First-principles data

crystal; space group; case; theory; remark; result; experiment
Ga6PNSb4; C222; -; SG4; -; average volume per atom 23.4 Å3/atom; -
IrCu2; Immm; -; DFT (r2SCAN); -; "theoretical density 14.01 g cm⁻³; average nearest-neighbor distance ⟨dNN⟩ 2.538 Å; lattice parameter along the a axis 2.538 Å; b-axis length 3.776 Å; c 7.899 Å; ⟨d⟩ from the Cu site to its 12 NNs 2.613 Å"; -
B4PAs2Sb; Pmm2; -; DFT (PBEsol); -; enthalpy of formation 0.01 eV atom⁻¹; -
Cd2SiGeN4; I-4; -; ωB97X; -; computed band gap 7.47 eV; -
wurtz-stannite Ag2CdSiS4; -; (010) biaxial strain, ε = -0.8%; mTASK; -; computed smallest valence-to-conduction band gap at the same k-point 2.758 eV; unstrained Ag2CdSiS4 (Pmn21): band gap = 2.56 eV (powder, diffuse reflectance)
Zr3SeTe5; P3m1; (0001) in-plane biaxial strain of +1.6%, no out-of-plane cell relaxation; HSE06+D3(BJ); -; computed band gap 0.00 eV; -
VF2Cl2; P2/c; under 1.5 GPa; r2SCAN+D3(BJ); -; net magnetization 0.20 μ_B/atom; -
YScB4; Immm; -; SevenNet-0 (machine-learned potential); -; average volume per atom 11.1 Å3/atom; -
LaLu3O6; Pmn2_1; (100) biaxial strain, ε = -1%; r2SCANh; -; computed smallest valence-to-conduction band gap at the same k-point 3.804 eV; -
ZrSn2S4Se2; Cm; -; r2SCAN50; -; computed smallest valence-to-conduction band gap at the same k-point 4.070 eV; -
KAgC2; P4/mmm; -; DFT (LDA); -; average volume per atom 22.1 Å3/atom; -
ordered Ga0.8Al0.2Sb; R3m; -; DFT (r2SCAN); -; "theoretical density 5.244 g cm⁻³; average nearest-neighbor distance ⟨dNN⟩ 2.657 Å; lattice parameter along the a axis 4.344 Å; c 53.16 Å; ⟨d⟩ from the Sb site to its 4 NNs 2.660 Å"; -
BaIrRhO6; P312; +1% uniaxial strain along [0001], other dimensions held; HISS+SOC; doubtful; computed band gap 0.36 eV; -
ordered CdS0.5Se0.5; P-4m2; -; PBEsol on HSE06 bands + spin-orbit coupling; doubtful; "electron mobility averaged over all directions at 300 K 542.7 cm² V⁻¹ s⁻¹; 300 K electron mobility parallel to the basal plane 545.8 cm² V⁻¹ s⁻¹; electron mobility parallel to c at 300 K 536.3 cm² V⁻¹ s⁻¹; Tr(μh)/3 at T = 300 K 40.57 cm² V⁻¹ s⁻¹; in-plane (ab) hole mobility at 300 K 44.02 cm² V⁻¹ s⁻¹; hole mobility along the c axis at 300 K 33.66 cm² V⁻¹ s⁻¹"; -
Ti4C2SSe; P-6m2; -; DFT (PBEsol); -; enthalpy of formation -1.29 eV atom⁻¹; -
GeSi5; Imm2; -; SCAN+rVV10; -; enthalpy of formation 0.01 eV atom⁻¹; -
ZrIn2Al; I4/mmm; -; DFT (PBEsol); -; "direction-averaged ρλ 17.36 10⁻¹⁶ Ω m²; ρλ perpendicular to the c-axis 17.12 10⁻¹⁶ Ω m²; out-of-plane (c-axis) ρλ product 17.86 10⁻¹⁶ Ω m²; Voigt-Reuss-Hill Poisson ratio ν_VRH 0.220; vL (polycrystal) 5.040 km s⁻¹; transverse acoustic velocity vT in polycrystalline form 3.020 km s⁻¹"; -
LaInO3; R-3c; -; SCAN+rVV10; -; enthalpy of formation -2.87 eV atom⁻¹; -
Y2Se2S; P-1; -; PET-OMat-S (machine-learned potential); -; average volume per atom 28.0 Å3/atom; -
ZrNi2Ag3; P6/mmm; lattice fixed to that of ZrNi2Zn3; r2SCAN+rVV10; -; computed band gap 0.00 eV; -
Ti2MoC2Si; P-6m2; -; DFT (r2SCAN); -; average volume per atom 11.9 Å3/atom; -
GaAl5PAs5; P3m1; -; MGGAC; -; harmonic mean of the directional hole effective masses 0.373 m₀; -
Mg2Y3Lu; P4/mmm; -; hybrid DFT (HSE06); -; lowest ω_opt(Γ) (< 0 if imaginary) 48.00 cm^-1; -
Cs2RbNa3As2; R-3m; -; N12-SX; -; computed band gap 0.54 eV; -